formula & space group & method & remark & result & experimental value \\
\hline
tetragonal In$_6$AgBa & P4/mmm, no. 123 & PET-OMAD-S (machine-learned potential) & without LO-TO splitting & highest zone-center phonon 174 cm⁻¹ & - \\
β-MoMgO$_4$ & - & DFT-LDA & - & calculated band gap 3.74 eV & band gap 4.97 eV (single crystal, optical absorption edge) \\
Sn3Cl2Br4 & P-3m1 & HSE12s & - & calculated band gap 2.78 eV & - \\
cubic LiSe$_2$ & Pa$\bar{3}$, no. 205 & r2SCAN-L & - & density of states within about 0.4 eV of the Fermi level 0.915 states/eV per atom & - \\